| crystal | symmetry | case | method | remark | result | measured |
|---|---|---|---|---|---|---|
| Mg3PbF8 | Cmmm | - | PBE+D3 | doubtful | hole eff. mass (directional harmonic avg.) 1.768 mₑ | - |
| rutile tin dioxide | P4$_2$/mnm | under biaxial strain of +0.5% in the (001) plane | DFT (PBE) | without LO-TO splitting | maximum zone-center phonon frequency (no LO-TO splitting) 698 cm⁻¹ | unstrained SnO2 (rutile, P42/mnm): highest zone-centre phonon = 779.2 cm⁻¹ (powder, Raman) |
| Fe3Sb | Pm-3m | - | DFT (PBEsol) | - | electronic DOS in a window of about ±0.2 eV centered on the Fermi energy 1.192 states/eV per atom; Fermi velocity averaged over the Fermi surface 2.498 10⁵ m/s; spin polarization around the Fermi energy -39.38 %; Hill-averaged shear modulus G$_H$ 45.65 GPa; VRH-averaged elastic modulus E 122.5 GPa; elastic stiffness constant C$_{11}$ 158.7 GPa | - |
| rhombohedral Cd$_2$SnGeO$_6$ | R3 | - | SevenNet-0 (machine-learned potential) | - | formation enthalpy -1.46 eV atom⁻¹ | - |
| Heusler LaAg$_2$In | - | under biaxial strain of -1.5% in the (110) plane | DFT-LDA | - | electronic DOS in a window of about ±0.2 eV centered on the Fermi energy 0.424 states/eV per atom; Fermi velocity averaged over the Fermi surface 5.946 10⁵ m/s | - |
| tetragonal Ga$_3$As$_2$Sb | I-4m2 | with the lattice vectors of Al$_3$As$_2$Sb | HSE03 | - | calculated band gap 0.63 eV | - |
| rhombohedral Hf$_2$Ti$_2$NbN$_5$ | R3m | under biaxial strain of +0.5% in the (0001) plane | DFT (PBE) | - | out-of-plane strain ε$_⊥$ for the (0001) orientation -0.437 % | - |
| monoclinic In$_2$Sb$_2$SeTe$_5$ | Pm | with the lattice vectors of As$_2$Sb$_2$SeTe$_5$ | DFT-LDA | doubtful | electronic DOS in a window of about ±0.2 eV centered on the Fermi energy 0.212 states/eV per atom | - |
| hexagonal Au$_3$Ag$_3$Sb$_2$ | P-6m2 | - | PET-OMat-S (machine-learned potential) | - | lowest zone-center optical phonon frequency (negative if imaginary) 19.46 cm⁻¹ | - |
| trigonal ordered ZnS$_{0.5}$Se$_{0.5}$ | P3m1 | - | HSE06 hybrid DFT | - | calculated direct band gap 2.438 eV | - |
| tetragonal BaCaNb$_2$O$_6$ | P4/mmm | - | DFT (PBEsol) | - | atomic volume 13.1 Å³ per atom | - |
| moschelite (mercurous iodide) | - | - | rev-vdW-DF2 | - | m$_e$* 0.18 mₑ | - |
| ZnTe | P6222 | - | PBE0@PBE | - | calculated direct band gap 1.939 eV | ZnTe (sphalerite, F-43m): band gap = 2.25 eV (at Γ) |
| orthorhombic K$_2$NaGaP$_2$ | Ibam | under uniaxial strain of +1.5% in the [010] direction | PBE+D4 | - | m$_e$* 0.17 mₑ | - |
| monoclinic Tl$_4$Fe$_3$CoO$_8$ | P2 | - | PBE+U | - | length of lattice vector a 5.445 Å; b-axis lattice constant 6.326 Å; c-axis length 6.683 Å; ∠(a, c) of the conventional cell 105.9 deg | - |
| cubic MgAg$_3$ | Pm-3m | with the lattice vectors of MgPd$_3$ | PBEsol+SOC | - | electronic DOS in a window of about ±0.2 eV centered on the Fermi energy 0.270 states/eV per atom; Fermi velocity averaged over the Fermi surface 12.28 10⁵ m/s | - |
| tetragonal Zr$_2$Cd | I4/mmm | - | DFT (PBE) | without LO-TO splitting | maximum zone-center phonon frequency (no LO-TO splitting) 176 cm⁻¹ | - |
| orthorhombic K$_2$CoSe$_2$ | Ibam | treated as non-magnetic | r2SCAN meta-GGA | - | atomic volume 27.4 Å³ per atom | - |
| rhombohedral Sc$_2$Ni$_2$SnTe | R3m | at a pressure of 3 GPa | DFT (PBEsol) | - | atomic volume 18.0 Å³ per atom | - |
| hexagonal ordered MgS$_{0.5}$Te$_{0.5}$ | P6$_3$mc | - | DFT (PBEsol) | - | atomic volume 27.5 Å³ per atom | - |
| Ga2AlB3N6 | R3 | at 6 GPa | rev-vdW-DF2 | - | ΔV/V -12.93 % | - |
| gamma titanium aluminide | - | - | r2SCAN meta-GGA | - | lowest zone-center optical phonon frequency (negative if imaginary) 279.5 cm⁻¹ | - |
| tetragonal CrNbN$_2$ | P4/mmm | spins antiparallel between neighbouring (110) planes | DFT (PBEsol) | - | net spin moment 0.00 μB/atom | - |
| orthorhombic indium monosulfide | - | Pnnm starting model | DFT (PBEsol) | - | atomic volume 23.0 Å³ per atom | volume = 23.29 Å³/atom (diffraction) |
| CrHfC2 | R-3m | - | SevenNet-0 (machine-learned potential) | - | elastic stiffness constant C$_{44}$ 145.8 GPa; ν$_H$ 0.258; polycrystalline longitudinal elastic wave velocity v$_l$ 5.782 km s⁻¹; polycrystalline transverse sound velocity 3.301 km s⁻¹; Debye temperature Θ$_D$ from the average sound velocity 499.7 K | - |
| trigonal In$_2$GaAlSb$_4$ | P3m1 | -3.6% biaxial strain parallel to (11-20), zero out-of-plane strain | PBE+D3(BJ) | - | electronic DOS in a window of about ±0.2 eV centered on the Fermi energy 0.022 states/eV per atom; energy difference ΔE with respect to the unstrained lattice 31.40 meV atom⁻¹; ⟨σ$_∥$⟩ (tension positive) -4.594 GPa | - |
| orthorhombic ordered Mg$_{0.5}$Zn$_{0.5}$O | Pmc2$_1$ | under uniaxial strain of +2% in the [100] direction | r2SCAN+D3(BJ)-ATM | - | average high-frequency dielectric constant 3.401; isotropically averaged refractive index n(λ → ∞) 1.844 | - |
| orthorhombic YSc$_2$N$_3$ | Immm | uniaxial ε_[100] = +1%, ε$_⊥$ = 0 | SevenNet-l3i5 (machine-learned potential) | - | lowest zone-center optical phonon frequency (negative if imaginary) 175.7 cm⁻¹ | - |
| trigonal Ba$_2$CaSi$_6$ | P-3m1 | - | DFT (PBEsol) | - | electronic DOS in a window of about ±0.2 eV centered on the Fermi energy 0.300 states/eV per atom | - |
| monoclinic ordered Al$_{0.5}$In$_{0.5}$N | Cm | under biaxial strain of -0.75% in the (001) plane | r2SCAN meta-GGA | - | atomic volume 12.7 Å³ per atom | - |
| monoclinic W$_2$Re$_2$SSe$_7$ | Pm | under uniaxial strain of +3.6% in the [100] direction | r2SCAN+D3(BJ) | - | electronic DOS in a window of about ±0.4 eV centered on the Fermi energy 0.368 states/eV per atom; energy difference ΔE with respect to the unstrained lattice 10.62 meV atom⁻¹; axial stress under uniaxial loading (tensile positive) 4.678 GPa | - |
| tetragonal ordered HgSe$_{0.8}$Te$_{0.2}$ | I-4m2 | under uniaxial strain of -2% in the [001] direction | PET-OMat-S (machine-learned potential) | - | atomic volume 31.9 Å³ per atom | - |